First-principles data

Q: What does DFT (PBEsol) give for SnSrTi2O6 [Amm2]?
A: The electron effective mass m* is 0.77 mₑ.

Task: estimate the DFT (PBEsol) result for monoclinic Sn2GeSi3N8 [Pm] (ε_biax = +0.5% in the (001) plane).
Answer: distance from silicon to the furthest atom in its first coordination sphere 1.801 Å

Task: estimate the PBE+D3 result for GaAl6N7 [R3m] (at 20 GPa).
Answer: calculated bandgap 2.71 eV

Q: What does PET-OMat-S (machine-learned potential) give for Ni3Zn3GaAs [Amm2]?
A: The bulk elastic modulus is 114 GPa.

Task: estimate the DFT-LDA result for a sheet of In6Se5S.
Answer: conduction band minimum below the vacuum level 4.59 eV

Q: What does PET-OMAD-S (machine-learned potential) give for trigonal Ga5AlAs6 [P3m1]?
A: The V/N is 22.8 Å3/atom.

Q: What does DFT (PBEsol) give for perovskite MgGeO3 [Pnma] (+1.5% uniaxial strain along [001]) (remark: doubtful)?
A: The hole effective mass (harmonic mean over directions) is 1.476 mₑ.

Q: What does DFT-LDA give for trigonal Ga4TeSe3 [P3m1]?
A: The hole effective mass (harmonic mean over directions) is 0.145 mₑ, the Hill-averaged shear modulus GH is 17.90 GPa, the E_Hill is 45.03 GPa, the second-order elastic constant C11 is 95.17 GPa, the second-order elastic constant C12 is 25.10 GPa and the second-order elastic constant C13 is 10.65 GPa.

Q: What does HSEsol give for orthorhombic Na4TiP2O9 [Cmme] (uniaxial [001] strain of +1%)?
A: The calculated direct gap Eg,dir is 4.550 eV.

Task: estimate the PET-OMat-S (machine-learned potential) result for 4H diamond (C) [P6_3/mmc] (+1.6% [0001] uniaxial strain, lateral dimensions fixed).
Answer: strain energy per atom 5.336 meV per atom and axial stress under uniaxial loading (tensile positive) 18.31 GPa

Q: What does DFT (PBEsol) give for tetragonal CaLaSn6 [P4/mmm]?
A: The electronic density of states near the Fermi level (within about 0.2 eV) is 0.468 states/eV per atom.

Q: What does r2SCAN meta-GGA give for cubic Ni3Ga [Fm-3m]?
A: The V/N is 11.1 Å3/atom.

Q: What does DFT (PBEsol) give for cubic BaSrHf2O6 [Fm-3m]?
A: The V/N is 14.0 Å3/atom.

Task: estimate the DFT (PBE) result for hexagonal Pt2Si3 [P6_3/mmc] (ε_biax = +1.6% in the (0001) plane).
Answer: V/N 16.6 Å3/atom

Q: What does SevenNet-0 (machine-learned potential) give for tetragonal SrCa6Si [P4/mmm]?
A: The formation energy per atom is -0.04 eV per atom.

Task: estimate the HSE06 hybrid DFT result for orthorhombic Al4P3As [Amm2] (uniaxial [010] strain of +2.4%).
Answer: calculated bandgap 2.04 eV

Q: What does rSCAN give for LuSbP [C2] (remark: doubtful: it includes the strain energy of another functional's geometry)?
A: The formation energy per atom is -0.81 eV per atom.

Q: What does r2SCAN meta-GGA give for cubic perovskite CsCdF3 (+3.6% [001] uniaxial strain, lateral dimensions fixed) (remark: doubtful)?
A: The hole effective mass (harmonic mean over directions) is 1.081 mₑ.

Task: estimate the DFT-LDA result for B2 ScPt [Pm-3m].
Answer: electronic density of states near the Fermi level (within about 0.2 eV) 0.635 states/eV per atom and average Fermi velocity 6.857 10⁵ m/s

Q: What does DFT (PBE) give for rock-salt LiH?
A: The V/N is 8.1 Å3/atom.
When it is measured, the volume is 8.16 Å³/atom (diffraction).

Task: estimate the DFT (PBEsol) result for tetragonal BaZrIn6 [P4/mmm] (uniaxial [001] strain of -1%).
Answer: V/N 24.9 Å3/atom

Task: estimate the PW91 result for orthorhombic Ag2Cu3NiSn2 [Amm2] (ε_biax = +2% in the (001) plane).
Answer: electronic density of states near the Fermi level (within about 0.2 eV) 0.406 states/eV per atom

Q: What does DFT (PBEsol) give for Hf3AlC2 MAX phase [P6_3/mmc]?
A: The second-order elastic constant C33 is 293.5 GPa, the second-order elastic constant C44 is 121.0 GPa, the Poisson's ratio (Voigt–Reuss–Hill average) is 0.192, the longitudinal acoustic velocity (polycrystalline average) is 5.545 km s⁻¹, the transverse acoustic velocity vT in polycrystalline form is 3.424 km s⁻¹ and the elastic Debye temperature θD is 456.2 K.

Task: estimate the DFT (PBEsol) result for hexagonal MgSiN2 [P-6m2].
Answer: calculated bandgap 0.37 eV
When MgSiN2 (wurtzite-type superstructure, orthorhombic, Pna21) is measured, the band gap is 5.6 eV (powder, X-ray absorption and emission spectroscopy).